First-principles data

crystal, symmetry, method, remark, result, expt.
W2Mo2Te7Se, Pm, r²SCAN+SOC, doubtful: it includes the strain energy of another functional's geometry, formation energy -0.22 eV atom⁻¹, -
CdGeP2 chalcopyrite, -, PET-OMat-S (machine-learned potential), -, atomic volume 23.1 Å³ per atom, volume = 22.15 Å³/atom (diffraction)